PBE gives tetragonal BaCdPF (P4/nmm) (biaxial ε_∥ = +1.5%, (001) plane) a calculated band gap E_g of 1.03 eV.

PET-MAD-S 1.6+D3(BJ) (machine-learned potential) gives monoclinic Mg2SnGeN4 (Pc) (+1.5% biaxial strain in (100), no Poisson relaxation) a total energy per atom referenced to zero strain of 5.970 meV per atom and a mean in-plane normal stress in the tension-positive convention of 4.901 GPa.

PBE gives Bi (Im-3m) (remark: doubtful: it includes the strain energy of another functional's geometry) a total energy with respect to the Pmma structure of 84.33 meV per atom.

PBE predicts that hexagonal CuAl3 (P6_3/mmc) has a calculated band gap E_g of 0.00 eV.

PBEsol predicts that HfTi2N3 (C2/m) (+1.5% biaxial strain in the (001) plane) has a distance from Ti to its farthest first-shell neighbor of 2.271 Å and an out-of-plane strain normal to (001) of -0.952 %.

HSE03 predicts that a 2D form of MoSSe has an ionization potential of 5.85 eV.

PBEsol predicts that trigonal Bi2Se (P-3m1) has a lattice constant a of 4.168 Å, a unit-cell edge length c of 23.98 Å, a density of 9.149 g/cm3, a ⟨d_NN⟩ of 3.011 Å, a distance from selenium to the closest atom in its first coordination shell of 2.930 Å and a distance from Se to its farthest first-shell neighbor of 3.226 Å.

PBE+D3(BJ) predicts that trigonal In3GaSe4 (P3m1) (uniaxial [11-20] strain of +2%) has an average volume per atom of 28.3 Å³ per atom.

PET-OMat-S (machine-learned potential) gives hexagonal close-packed Pd an isotropic shear modulus μ (Hill approximation) of 34.79 GPa, a polycrystalline Young's modulus (Hill) of 97.30 GPa, an elastic tensor component C11 of 212.5 GPa, an elastic tensor component C12 of 148.9 GPa, an elastic tensor component C13 of 115.3 GPa and an elastic tensor component C33 of 250.7 GPa. Measurements on Pd (Fm-3m) find a shear modulus of 44.1 GPa (polycrystal, 293 K) and a Young's modulus of 124 GPa (in tension).

PBE predicts that gamma-Si3N4 (Fd-3m) has a density of 3.946 g/cm3, a ⟨d_NN⟩ of 1.816 Å, a lattice constant a of 7.788 Å and a smallest separation between any silicon atom and another atom of 1.786 Å. Experiment gives it a density of 3.93 g/cm³ (γ, powder, X-ray density, X-ray diffraction) and a = 7.8 Å (γ, powder, X-ray diffraction).

PET-MAD-S 1.6 (machine-learned potential) gives cubic Ti6IrAu (Pm-3) (remark: without LO-TO splitting) an ω_max(Γ) of 296 cm^-1.

PBE gives cubic perovskite KNiF3 (Pm-3m) a largest local magnetic moment (spin contribution) of 1.540 Bohr magnetons. Measurements on it find an ordered moment of 1.9 μB (perovskite, for Ni, neutron diffraction).

LDA gives orthorhombic RbVMnO6 (Imma) (biaxial ε_∥ = +2.25%, (100) plane) a magnetic moment of 0.11 μB/atom.

MACE-MPA-0+D3(BJ) (machine-learned potential) predicts that monoclinic InAlO3 (C2/m) (uniaxial [001] strain of +1.5%) has an average volume per atom of 12.0 Å³ per atom.

rev-vdW-DF2 gives tetragonal ZnSnS2 (P4/nmm) (P = 2 GPa) an average volume per atom of 22.7 Å³ per atom.

MACE-MPA-0 (machine-learned potential) gives tetragonal MoPd2NiGe2 (P-4m2) (-2.4% biaxial strain in (100), no Poisson relaxation) a total energy per atom referenced to zero strain of 18.53 meV per atom and a mean in-plane normal stress in the tension-positive convention of -8.780 GPa.

LDA gives monoclinic Zn3SiGe2N6 (C2/m) (remark: doubtful: it includes the strain energy of another functional's geometry) a ΔH_f of -0.27 eV atom⁻¹.

revPBE predicts that NaCl-type CaTe has a static k value of 13.6.

PBEsol predicts that monoclinic Cs2Ag4Cl4IBr (Pm) (-2.4% strain along [001], no Poisson relaxation) has a ⟨d_NN⟩ of 2.734 Å, a distance from silver to the closest atom in its first coordination shell of 2.545 Å and a distance from Ag to its farthest first-shell neighbor of 2.904 Å.

HSE06 gives hexagonal Al2InGaO6 (P-6m2) (in the unit cell of Sc2InGaO6) a calculated lowest direct bandgap of 2.774 eV.

HSE06@PBE gives rhombohedral Li2TaNbO6 (R3) (+1.5% biaxial strain in (0001), no Poisson relaxation) a calculated band gap E_g of 5.99 eV.

WC predicts that trigonal MgHgTe2 (P3m1) has a ΔH_f of -0.48 eV atom⁻¹.

PBE0 predicts that tetragonal CuGa5Se8 (P-42m) (in the unit cell of CuIn5Se8) has a calculated lowest direct bandgap of 1.778 eV.

MACE-MPA-0 (machine-learned potential) gives orthorhombic Hf3TiN2 (Amm2) an isotropic shear modulus μ (Hill approximation) of 56.00 GPa and a polycrystalline Young's modulus (Hill) of 154.3 GPa.

PBEsol predicts that In2Pd3Ge (R-3m) (remark: doubtful: it includes the strain energy of another functional's geometry) has a ΔH_f of -0.38 eV atom⁻¹.

PBEsol predicts that W3MoRu2 (Amm2) (at 16 GPa) has a N(E) within ~0.2 eV of E_F of 0.787 states/eV per atom.

HSE06 gives layered perovskite KLaTiO4 a calculated lowest direct bandgap of 4.184 eV. In experiments on it, the band gap is 4.09 eV (powder).

SevenNet-l3i5 (machine-learned potential) predicts that rhombohedral InGaNAs (R3m) (uniaxial [0001] strain of +1%) has an average volume per atom of 19.7 Å³ per atom.

PBEsol gives trigonal CdHgSTe (P3m1) (biaxial ε_∥ = -0.8%, (0001) plane) (remark: without LO-TO splitting) an ω_max(Γ) of 258 cm^-1.

PBEsol gives trigonal WCo2 (P-3m1) a ΔH_f of 0.30 eV atom⁻¹.

revPBE gives cubic CeS (Fm-3m) (in the unit cell of LaS) a magnetic moment of 0.50 μB/atom.

PBE gives cubic SnGe7 (P-43m) a Vickers hardness (empirical model) of 5.855 GPa, a longitudinal wave velocity of the polycrystalline aggregate of 4.558 km s⁻¹, a polycrystalline shear wave velocity of 2.751 km s⁻¹ and a Debye temperature from elastic constants of 308.0 K.